Computed values

Calculations on LiCaRuGa3 [R3m] (+1.5% biaxial strain in the (0001) plane) with GGA-PBEsol yield a lowest optical phonon frequency at Γ (imaginary shown as negative) of 105.9 1/cm.
Calculations on MgZn5Se6 [P3m1] with MACE-MPA-0+D3(BJ) (machine-learned potential) yield a lowest optical phonon frequency at Γ (imaginary shown as negative) of 27.99 1/cm.
With r²SCAN+D4, we obtain for Ga2AlBP4 [Amm2] a lowest optical phonon frequency at Γ (imaginary shown as negative) of 89.28 1/cm.
With r2SCAN meta-GGA, we obtain for TaAu5 [C2/m] (at 6 GPa) a lowest optical phonon frequency at Γ (imaginary shown as negative) of 42.44 1/cm.
With r2SCAN meta-GGA, we obtain for Bi2Ge2O7 [C2/m] (at 12 GPa) a lowest optical phonon frequency at Γ (imaginary shown as negative) of 78.96 1/cm, a mean electronic dielectric constant ε∞ of 4.843 and a n_avg (long-wavelength limit, mean over directions) of 2.201.
As measured, MoTe2 (P63/mmc) has a thermal conductivity of 19 W/(m K) (single crystal, in the basal plane, 300 K, beam-offset TDTR). Calculations on MoTe2 [P63mc] with rVV10 yield a lowest optical phonon frequency at Γ (imaginary shown as negative) of 10.61 1/cm, a lattice thermal conductivity at 300 K, averaged over x, y and z of 12.69 W m⁻¹ K⁻¹, a 300 K lattice thermal conductivity (LTC) transverse to the c axis of 18.46 W m⁻¹ K⁻¹ and an average κL at 300 K (isotopically pure) of 13.48 W m⁻¹ K⁻¹.
With r2SCAN meta-GGA, we obtain for Sc2InAlN4 [C2/m] (-0.8% uniaxial strain along [100]) a lowest optical phonon frequency at Γ (imaginary shown as negative) of 158.3 1/cm.
Calculations on La2Ge2Se [R-3m] with HSE06 hybrid DFT yield a lowest optical phonon frequency at Γ (imaginary shown as negative) of 88.16 1/cm.